Calculated properties

## Sn3HfS6Se2 [P3m1, #156]
r2SCAN+rVV10 results
m_e*: 0.50 m_e

## gallium nitride [R3m, #160], fixed AlN cell
MVS results
m_e*: 0.22 m_e
measured: unstrained GaN (P63mc): electron mass = 0.22 m_e (300 K, experimental literature value)

## C7H3F2N [P21/m], at 2 GPa
HSE06+D3(BJ) results
m_e*: 1.97 m_e

## rubidium dichloroiodide [P63/mmc, #194]
DFT-PBEsol results
m_e*: 0.96 m_e

## GeIBr [C2/m, #12]
r2SCAN+rVV10 results
m_e*: 0.34 m_e

## SnSi4O9 [C2], at 1.5 GPa
MGGAC results
remark: doubtful
m_e*: 1.35 m_e

## HgK2Cs2Sb2 [R-3m, #166]
DFT (LDA) results
m_e*: 0.27 m_e

## ordered LiSn0.5Ge0.5S2 [Cm, #8], ε_biax = -1.5% in the (100) plane
DFT (LDA) results
m_e*: 0.44 m_e

## HfMnCu2S4 [Fmm2, #42]
DFT-HSE06 results
m_e*: 0.61 m_e

## ordered Cd0.2Zn0.8Se0.2Te0.8 [Imm2, #44]
DFT-PBEsol results
m_e*: 0.08 m_e

## Pb2Sr2NaB3N6 [Fmmm, #69]
DFT-r2SCAN results
m_e*: 0.48 m_e

## Cs4RbCuSb2 [R-3m], +2% uniaxial strain along [1-100], other dimensions held
DFT-PBEsol results
m_e*: 0.19 m_e

## C4H5NO3 [P212121], at 3 GPa
r2SCAN+rVV10 results
remark: doubtful
m_e*: 5.08 m_e

## chalcopyrite magnesium silicon phosphide [I-42d, #122]
MS-B86bl results
m_e*: 0.35 m_e

## C18H14O2S2 [P-1, #2]
optB88-vdW results
m_e*: 0.99 m_e

## Na2LiSbS4 [I-4]
DFT-PBEsol results
remark: doubtful
m_e*: 0.90 m_e

## ordered Ga0.2Al0.8Sb [I-4m2, #119]
vdW-DF-C09 results
m_e*: 0.11 m_e

## ordered Mg0.25Cd0.75Te [P-4m2, #115]
DFT-r2SCAN results
m_e*: 0.12 m_e

## Al3In4P4As3 [R3m, #160]
DFT-r2SCAN results
m_e*: 0.11 m_e

## C4Se6 [P21/c, #14]
r2SCAN+D3(BJ) results
remark: doubtful: it relaxed to a cell whose proportions differ from the given one's by over 8%
m_e*: 1.34 m_e

## tungsten diselenide [P-6m2, #187], ε_biax = -1.5% in the (0001) plane
TM results
m_e*: 0.46 m_e

## LaSnO2Br [I4mm]
DFT-r2SCAN results
m_e*: 0.48 m_e

## AlZnAgSe3 [Cc, #9]
GAM results
m_e*: 0.13 m_e

## crystalline borazine (BNH2), 0.5 GPa
HISS results
m_e*: 1.50 m_e